Simulation summary

- Ti4GeSi7 (C2), +3% uniaxial strain along [001]: LDA (remark: doubtful: the average over energy may be far from the value at the Fermi level itself, and can even change the other way) density of states N(E) averaged over approximately EF ± 0.4 eV 0.364 states/eV per atom
- HfSnO4 (P-4m2, No. 115): PBEsol mean atomic volume 11.2 Å³ per atom
- IrCo5 (Amm2, No. 38): PBE longest Co–neighbour distance in the first coordination sphere 2.633 Å
- Mn2STe (P2_1/m, No. 11): PBE lattice constant a 6.667 Å, b 3.822 Å, c-axis length 6.724 Å, mass per unit volume 5.562 g cm⁻³, average nearest-neighbor distance ⟨dNN⟩ 2.627 Å, lattice angle β of the conventional cell 110.1 degrees
- HfTe2 (P-3m1, No. 164): revTPSS density of states N(E) averaged over approximately EF ± 0.2 eV 0.291 states/eV per atom, mean carrier speed at the Fermi energy 5.212 10⁵ m/s
- GaAlAsSb (P3m1, No. 156): HSE06 computed lowest direct bandgap 0.939 eV
- MgCdPI (P3m1, No. 156), +1% biaxial strain parallel to (0001): LDA strain-induced change in total energy 1.861 meV per atom, average in-plane stress (tensile positive) 1.053 GPa
- YMn6Sn6 (P6/mmm, No. 191), uniaxial strain ε = +2.4% along [0001]: SCAN density of states N(E) averaged over approximately EF ± 0.4 eV 0.709 states/eV per atom, spin polarization near the Fermi level -39.98 %, maximum local spin moment 3.317 μB; vs experimental value: unstrained YMn6Sn6 (P6/mmm): ordered moment = 2.25 μB (for Mn, 2 K, neutron diffraction)
- Cu2PbO2 (C2/c), +2.25% shear strain between [100] and [010]: LDA electron effective mass m* 0.35 m₀
- GaAlN2 (P3m1, No. 156): PBE lattice constant a 3.172 Å, c-axis length 5.143 Å, mass per unit volume 4.621 g cm⁻³, average nearest-neighbor distance ⟨dNN⟩ 1.922 Å
- MnSe (I-4m2, No. 119), -2% biaxial strain parallel to (110): HSE06 maximum local spin moment 4.317 μB
- Si5GeN8 (Cc, No. 9), uniaxial strain ε = -1.6% along [100]: PBEsol directional harmonic mean hole mass ⟨1/mh*⟩⁻¹ 1.435 m₀, strain-induced change in total energy 2.735 meV per atom, uniaxial stress σ (positive in tension) -4.940 GPa
- IrPt2CuAl2 (P-4m2, No. 115): MACE-MPA-0 (machine-learned potential) mean atomic volume 17.3 Å³ per atom
- CsAu3PCl (P3m1, No. 156): GW (G₀W₀@PBE) computed lowest direct bandgap 1.127 eV
- WMoTe4, sheet, -1.2% biaxial strain in its plane: PBE+rVV10L electron affinity χ 3.60 eV
- CaMg2N2 (P-3m1, No. 164): PBE Debye temperature from elastic constants 696.4 K